Compound  Symmetry  System  Theory  Remark  Formation energy [eV atom⁻¹]  observed
Nb2PtPd3  Pmm2  -  DFT (PBEsol)  -  -0.54  -
Pd₃Pb  Pm3̄m, #221  -  r2SCAN+rVV10  -  -0.35  formation enthalpy -118.4 kJ/mol (high-temperature direct synthesis calorimetry)
Ba₂SnAsBi  Cmc2₁, #36  -  MACE-MPA-0 (machine-learned potential)  -  -0.77  -
MoSn₂Se₃Te₃  P3m1, #156  -  r2SCAN+rVV10  -  -0.23  -
Mg₃Zn₄S₅Se₂  R3m, #160  -  DFT (r2SCAN)  -  -1.18  -
GaAlBSb₃  Cm, #8  -  MS0  -  0.08  -
Ag₇Tl  Fm3̄m, #225  -  SCAN+rVV10  -  0.05  -
ordered Mg₀.₄Cd₀.₂Zn₀.₄Se  I4̄m2, #119  -  DFT (PBEsol)  -  -0.85  -
Sn₂WSe₄Te₂  P3m1, #156  -  DFT-LDA  doubtful: it includes the strain energy of another functional's geometry  -0.06  -
Mg3InSn4  Pmmm  -  BEEF-vdW  -  -0.04  -
Ba₂Pt  R3̄m, #166  -  SevenNet-l3i5 (machine-learned potential)  -  -0.73  -
Li₆LaSc  P4/mmm, #123  -  PET-OMAD-S (machine-learned potential)  doubtful: it relaxed to a cell whose proportions differ from the given one's by over 8%  0.27  -
Cu₂CaGeSe₄  I4̄2m, #121  -  r2SCAN+D3(BJ)  doubtful: it includes the strain energy of another functional's geometry  -0.71  -
Y₃LuS₄Te₂  P1̄, #2  P-1 order with 36% unlike pairs  DFT (PBEsol)  -  -1.87  -
Ni₃RhPt₂  P3m1, #156  -  hybrid DFT (HSE06)  -  -0.09  -
NiSiS  Pca2₁, #29  -  DFT-LDA  doubtful: it includes the strain energy of another functional's geometry  -0.62  -
A-site-ordered perovskite YCr₄Cu₃O₁₂  -  -  r2SCAN+rVV10  doubtful  -2.08  -
Ni₃Co₄Ga  P4/mmm, #123  -  MACE-MPA-0 (machine-learned potential)  -  -0.05  -
ordered Hf₀.₂₅Zr₀.₂₅Ti₀.₅PdCuAl  I4̄2m, #121  -  PET-OMat-S (machine-learned potential)  -  -0.57  -
Na4AuH3  Fmmm  -  DFT (PBEsol)  -  -0.09  -
CaMgSb  I4/mmm  -  DFT (r2SCAN)  -  -0.86  -
Sb4Se3  R-3m  -  HSE06+D3(BJ)  -  -0.18  -
ordered AgCNSe₀.₅S₀.₅  Pm, #6  -  PBEsol+D3(BJ)  doubtful: it includes the strain energy of another functional's geometry  0.39  -
C₁₂H₁₀Br₂CdN₂O₄  P1̄, #2  -  OFR2  doubtful: it includes the strain energy of another functional's geometry  -0.38  -